First-principles data

1. (017)-oriented Cd8Sb2Te5 surface (#15): r2SCAN+rVV10 (remark: perhaps lowered by a distortion) E_surf 0.39 J/m^2
2. La15Al16O48 (#155): r2SCAN theoretical band-gap energy 0.00 eV
3. MgGa2SnN4 (I-42m): HSE06 mean atomic volume 12.5 Å^3/atom
4. HgSe (#164): r2SCAN+rVV10 theoretical density 8.11 g/cm³, E_hull (compound itself excluded from the hull) 124 meV per atom, cohesive energy 1.83 eV/atom; vs expt.: HgSe (F-43m): density = 8.245 g/cm³ (298 K), cohesive energy = 1.82 eV per atom (298 K)
5. LiLa4Tl3 (Im-3m): r2SCAN formation energy from the elements -0.43 eV/atom
6. Ca8Cu8BiP7 (#187): r2SCAN modulus of elasticity in shear 51 GPa, E-modulus 125 GPa
7. HgCdGeS4 (#82): HSE06+D3 formation energy from the elements -0.47 eV/atom
8. B-Nb2O5 (C2/c): r2SCAN+rVV10 modulus of elasticity in shear 65 GPa, E-modulus 166 GPa; vs expt.: Nb2O5 (P2/m): shear modulus = 58.5 GPa (polycrystal, 295 K, sonic resonance); Nb2O5 (phase not stated): Young's modulus = 171 GPa (ceramic, 298 K, extrapolated to zero porosity)